Simulation summary

r2SCAN run on InAlO2 (space group R-3m, rhombohedral), aluminum-site titanium (TiAl), 1 in 7 finished: unit-cell edge length a = 2.917 Å, unit cell dimension c = 19.82 Å, average distance from the dopant site to its 6 nearest neighbors = 1.978 Å, relative change in volume per atom = 3.842 %
PBEsol run on Pt2CuAl (space group P4/mmm, tetragonal), copper-site manganese (MnCu), 25% Mn finished: unit-cell edge length a = 3.947 Å, unit cell dimension c = 3.532 Å, average distance from the dopant site to its 12 nearest neighbors = 2.710 Å, relative change in volume per atom = 1.052 %
r2SCAN+D3(BJ) run on V5Se2S2 (space group C2/m), (001) surface, 12.9 Å film (remark: doubtful: it includes the strain energy of another functional's geometry) finished: surface energy per unit area = 1.06 J/m2
r2SCAN+rVV10 run on monoclinic Y2O3(001), 5.6 Å film finished: surface energy per unit area = 2.21 J/m2 [measured: Y2O3 (monoclinic, C2/m): mean surface energy 2.78 J/m² (surface enthalpy)]
PBEsol run on RhSbS (space group P213, cubic) finished: theoretical electronic band gap = 0.90 eV
PBEsol run on Mg2CuNiGe2 (space group Ibam) finished: N(E) within ~0.4 eV of E_F = 0.442 states/eV per atom
r2SCAN run on Sr5As3H (space group P63/mcm, hexagonal) finished: unit-cell edge length a = 8.967 Å, unit cell dimension c = 7.130 Å [measured: a = 8.917, c = 7.302 Å (diffraction)]
mBEEF run on CsRb2Cr3Se6 (space group Cm, monoclinic) finished: E_f = -0.98 eV/atom
AM05 run on HfZrSn2S8 (space group C2/m, monoclinic), neutral zirconium antisite on the tin site (ZrSn), 24-atom cell, from the pure elements (remark: doubtful: it includes the strain energy of another functional's geometry) finished: E_f = -3.50 eV
MS-PBEl run on HfTi2Se (space group Cmcm), (110) surface, 9.9 Å film finished: work function Φ = 3.18 eV
HSE06 run on Al2AsSb (space group Pmm2, orthorhombic) finished: theoretical largest energy gap near the Fermi level = 1.212 eV, theoretical gap between the highest occupied and lowest unoccupied levels = 1.212 eV
r2SCAN+D3(BJ) run on InGaN2 (space group Cm, monoclinic), indium-site germanium (GeIn) (site 2 of 4), 1 in 8 finished: substitution energy E_sub = 0.68 eV